Calculated properties

Compound	Space group	System	Theory	Remark	Calculated energy gap [eV]	experimental value
ordered Mg0.2Cd0.2Zn0.6Se	No. 44	-	r²SCAN	-	1.77	-
ordered W0.6Mo0.4(100)	No. 12	19.2-Å-thick slab	revPBE	-	0.00	-
ordered In0.5Al0.5P0.5Sb0.5(11-20)	No. 160	8.5-Å-thick slab	GGA-PBEsol	-	1.00	-
ordered Ga0.25Al0.75N(010)	No. 8	6.3-Å-thick slab	HSE06@PBE	-	3.83	Ga0.25Al0.75N (alloy, wurtzite, P63mc): band gap 5.25 eV (film, 300 K, deep-UV photoluminescence)
ordered Hf0.5Zr0.5N(110)	No. 123	4.6-Å-thick slab	LDA (VWN)	-	0.00	-
YAlO3(11-20)	No. 167	8.0-Å-thick slab	PBE0@PBE	-	6.25	-
SnGeO4	I41md	(110) surface, 4.6 Å film	HSE06@PBE	-	3.67	-
Si2CGe	Pmn21	(100) surface, 3.4 Å film	GGA-PBEsol	-	0.80	-
ordered PbS0.5Se0.25Te0.25	No. 10	-	GGA-PBE	-	0.32	-
PbZrO3	P4mm	-	PBEsol0	-	3.82	-
RuCoAl4(11-20)	No. 166	4.1-Å-thick slab	GGA-PBE	-	0.00	-
PNbS4(100)	No. 82	11.3-Å-thick slab	r²SCAN	doubtful: the cells may differ in a second way, such as a distortion that only some of them made, so their differences needn't come from the stated change	1.17	-
Mo3S4Se2	Cm	-	PBE+D3(BJ)	-	0.73	-
ScGe2SbSe5	No. 156	-	GGA-PBE	-	0.60	-
CdSiS3	No. 156	atomically thin sheet, 2L	DFT-LDA	-	0.00	-
B1 CdO	-	-	r²SCAN	doubtful: the gap is so narrow that the bands may be crossed or inverted	0.04	band gap 0.84 eV (rocksalt, 300 K, indirect)